Task: estimate the vdW-DF result for a sheet of 2H-VS2 in P63/mmc (4 layers).
Answer: total magnetic moment per atom 0.29 Bohr magnetons per atom

Q: What does WC give for the (110) surface plane of Pd-Ni compound PdNi3 in Pmmm (8.3 Å slab)?
A: The total magnetic moment per atom is 0.61 Bohr magnetons per atom.

Task: estimate the PBE result for the (100) surface plane of FeNiB2 (iron nickel boride) in I-4m2 (5.9 Å slab).
Answer: total magnetic moment per atom 0.34 Bohr magnetons per atom

Q: What does HSE06 give for an ultrathin sheet of NiGaS2Br2 (remark: doubtful: a missing or small moment may come from starting with too little spin, or none)?
A: The total magnetic moment per atom is 0.00 Bohr magnetons per atom.

Q: What does r²SCAN0 give for MgCr2Se4 (magnesium chromium selenide) in Fd-3m?
A: The total magnetic moment per atom is 0.86 Bohr magnetons per atom.

Task: estimate the PBEsol result for the Fe-Ni compound Fe3Ni2 in R-3m.
Answer: total magnetic moment per atom 1.85 Bohr magnetons per atom
When Fe0.6Ni0.4 (alloy, Fm-3m) is measured, the saturation moment per atom is 1.8 μB (experimental value quoted from Swartzendruber et al.).

Task: estimate the LDA result for the (100) surface of Cu2Sb-type MnAlGe in P4/nmm (5.8 Å film).
Answer: total magnetic moment per atom 0.85 Bohr magnetons per atom

Task: estimate the PBEsol result for a L10 MnGa(110) slab in P4/mmm (7.6 Å slab).
Answer: total magnetic moment per atom 1.28 Bohr magnetons per atom

Task: estimate the vdW-DF-cx result for an ultrathin sheet of O1-CoO2 (1L).
Answer: total magnetic moment per atom 0.29 Bohr magnetons per atom

Q: What does PBEsol give for the (001) surface plane of FeB (iron boride) in Pnma (7.9 Å slab)?
A: The total magnetic moment per atom is 0.80 Bohr magnetons per atom.

Task: estimate the RPBE result for Fe2Co3NiO8 (iron cobalt nickel oxide) in R-3m (remark: doubtful).
Answer: total magnetic moment per atom 0.50 Bohr magnetons per atom

Q: What does LDA give for HfVS4 (hafnium vanadium sulfide) in P2/m?
A: The total magnetic moment per atom is 0.13 Bohr magnetons per atom.

Task: estimate the PBEsol result for H4Pb2CuO4BrCl in P4mm.
Answer: total magnetic moment per atom 0.08 Bohr magnetons per atom

Q: What does PBEsol give for the (10-10) surface plane of Mn2NiO3 (manganese nickel oxide) in P-3m1 (5.3 Å slab)?
A: The total magnetic moment per atom is 1.62 Bohr magnetons per atom.

Q: What does PBE give for the (001) surface plane of Mn-Fe compound MnFe2 in Fmmm (11.9 Å slab)?
A: The total magnetic moment per atom is 1.77 Bohr magnetons per atom.

Q: What does PBEsol give for the (111) surface plane of isoferroplatinum (Pt3Fe) (8.9 Å slab) (remark: not the ground state; doubtful)?
A: The total magnetic moment per atom is 1.01 Bohr magnetons per atom.